Calculated properties

Formula & Space group & System & Theory & Remark & Bulk modulus [GPa] & experiment \\
\hline
2H-AgGaO$_2$ & - & - & PET-OMAD-S (machine-learned potential) & - & 148 & AgGaO2 (delafossite, R-3m): bulk modulus 172 GPa (powder, high-pressure X-ray diffraction) \\
Ga$_2$AlNP$_2$ & #156 & - & PBEsol & - & 98 & - \\
HgZn3S3Te & Cm & - & Stillinger-Weber (force field) & - & 86 & - \\
CoCu2Al & Immm & - & PET-OMat-S (machine-learned potential) & - & 150 & - \\
ReSSe & #164 & - & LDA & - & 63 & - \\
GaAlSb2 & P3m1 & - & PBEsol & - & 52 & - \\
InAl$_2$P$_2$As & #156 & - & LAK & - & 76 & - \\
zinc-blende CdSe & #216 & - & PBE+D3(BJ) & - & 50 & CdSe (P63mc): bulk modulus 55 GPa \\
NaY$_2$CuS$_4$ & #63 & - & PBEsol & - & 57 & - \\
simple cubic Sb & - & - & r2SCAN & - & 64 & Sb (R-3m): bulk modulus 42 GPa (298 K) \\
MgAl & P4/mmm & - & r2SCAN & - & 61 & - \\
InGa$_3$Al$_2$N$_6$ & #8 & - & PET-OMAD-S (machine-learned potential) & - & 176 & - \\
Co$_2$Ni$_3$Cu$_3$ & #99 & - & SevenNet-0 (machine-learned potential) & - & 178 & - \\
TiRuTe & #216 & - & MACE-MPA-0 (machine-learned potential) & - & 173 & - \\
V$_8$N$_5$ & #65 & - & PET-OMat-S (machine-learned potential) & - & 258 & - \\
ZnTe & #216 & - & PET-MAD-S 1.6+D3(BJ) (machine-learned potential) & - & 50 & bulk modulus 51 GPa (cubic ZnS type, mean cation polyhedral modulus, equals crystal's by symmetry) \\
PbCaO2 & Pmma & - & revPBE & - & 68 & - \\
Zn2SeTe & P3m1 & - & PET-OMat-S (machine-learned potential) & - & 47 & - \\
tetragonal BiOBr & P4/nmm & - & PBE+D3(BJ) & - & 39 & - \\
HfGeO4 & P-421m & - & PBE & - & 202 & HfGeO4 (I41/a): bulk modulus 242 GPa (high-pressure angle-dispersive powder X-ray diffraction) \\
ordered CdGe$_{0.5}$Si$_{0.5}$O$_3$ & #146 & - & SevenNet-0 (machine-learned potential) & - & 152 & - \\
GeZnTe$_2$ & #166 & - & LDA & - & 63 & - \\
Al$_6$PAs$_5$ & #156 & - & GFN1-xTB (tight binding) & - & 68 & - \\
CrTaO$_4$ & #65 & - & PET-OMat-S (machine-learned potential) & - & 204 & CrTaO4 (alloy, P42/mnm): bulk modulus 181 GPa \\
ordered Hf$_{0.5}$Zr$_{0.5}$VW & #51 & - & PET-OMAD-S (machine-learned potential) & - & 176 & - \\
InS & #194 & at a pressure of 2 GPa & PET-OMat-S+D3(BJ) (machine-learned potential) & - & 46 & - \\
ScSn3Si4 & Pm-3m & on the lattice of ScSn3As4 & MACE-MPA-0 (machine-learned potential) & - & 49 & - \\
chalcopyrite CdSnSb$_2$ & - & - & PET-OMat-S (machine-learned potential) & - & 38 & - \\
Si3As4 & P-43m & - & PET-OMat-S (machine-learned potential) & - & 55 & - \\
Ru$_3$ZrN$_4$ & #12 & - & PET-MAD-S 1.6 (machine-learned potential) & - & 290 & - \\
B20 CoSi & #198 & - & PBE & doubtful & 220 & bulk modulus 207 GPa \\
Li & #229 & - & PBEsol & - & 14 & bulk modulus 12 GPa (298 K) \\